Computed values

| crystal | symmetry | case | functional | volume [Å^3/atom] | measured |
|---|---|---|---|---|---|
| La2Pt3Pd3 | P-4m2 | +1% biaxial strain in the (100) plane | PET-OMAD-S (machine-learned potential) | 18.5 | - |
| Cd3Zn3STe5 | P3m1 | - | Stillinger-Weber (force field) | 29.5 | - |
| MgZn5O6 | Cm | +2.4% biaxial strain in the (001) plane | PBE | 12.7 | - |
| B2 CoAl | Pm-3m | ε_[001] = +0.75%, uniaxial | PBEsol | 11.3 | - |
| PbSiN2 | R3m | - | PET-MAD-S 1.6+D3(BJ) (machine-learned potential) | 15.0 | - |
| W2TiReS8 | P3m1 | ε_[11-20] = -2%, uniaxial | PBE+D3(BJ) | 17.3 | - |
| CaSnS3 | R3m | - | PBE | 23.2 | - |
| Nb3Al5 | Pmmm | - | PBEsol | 16.0 | - |
| SnSiO4 | F-43m | at 1 GPa | PBEsol | 22.3 | - |
| WTaCSi | R3m | - | LDA | 13.2 | - |
| ordered Hf0.25Zr0.5Ti0.25O2 | P-4m2 | - | r²SCAN | 10.9 | - |
| ordered Ga0.75Al0.25P0.25As0.75 | R3m | (0001)-plane biaxial strain: +2% | PET-MAD-S 1.6+D3(BJ) (machine-learned potential) | 22.5 | - |
| SnPt2S6 | P-31m | (0001)-plane biaxial strain: -1% | SevenNet-l3i5+D3(BJ) (machine-learned potential) | 19.6 | - |
| rocksalt LiCl | Fm-3m | ε_[001] = -0.8%, uniaxial | PET-OMat-S (machine-learned potential) | 17.0 | unstrained LiCl (Fm-3m): volume 17.00 Å³/atom (diffraction) |
| CaP6 | Pm-3m | - | PBEsol | 25.8 | - |
| NaY2FeO6 | R-3 | - | r²SCAN | 11.6 | - |
| WMo6 | Fmmm | (010)-plane biaxial strain: -3% | PET-MAD-S 1.6 (machine-learned potential) | 15.2 | - |
| Ti3MoN2 | C2 | - | PBE | 12.6 | - |
| CrO | P4_2/mmc | (001)-plane biaxial strain: +1.6% | CHGNet 0.3.0 (machine-learned potential) | 13.0 | - |
| Nb3CS2 | P-3m1 | at a pressure of 9 GPa | PET-OMat-S (machine-learned potential) | 14.1 | - |
| ordered CsSn2Cl2.5Br2.5 | Cm | ε_[100] = -2.4%, uniaxial | PBE | 35.4 | - |
| FeAlF5 | Immm | ε_[010] = +1.5%, uniaxial | vdW-DF2 | 12.8 | unstrained FeAlF5 (Immm): volume 11.71 Å³/atom (diffraction) |
| SiP2O7 | P6_3/m | - | LDA | 11.2 | SiP2O7 (P21/c): volume 10.88 Å³/atom (diffraction) |
| WSO6 | P4mm | - | PET-OMAD-S (machine-learned potential) | 12.0 | - |